thallium manganese trichloride (Pnma) by r2SCAN+U+rVV10 => V/N 24.6 Å3/atom
Rb3PbSc2O4 (P1) by r2SCAN+rVV10 => V/N 25.7 Å3/atom
Ac2Ti3O9 (P4/mmm) by r2SCAN+U => V/N 13.1 Å3/atom
MnSb4Se7 (C2/m) by r2SCAN+rVV10 => V/N 26.5 Å3/atom
hafnium molybdate (P-3m1) by r2SCAN+D4 => V/N 16.0 Å3/atom
Pd2Al (Pnma) by PBE => V/N 14.7 Å3/atom
Rh3Te2 (Cmcm) by PBE => V/N 18.4 Å3/atom; vs experiment: volume = 17.70 Å³/atom (diffraction)
Mn6AlB2 (I4/mcm) by r²SCAN => V/N 11.0 Å3/atom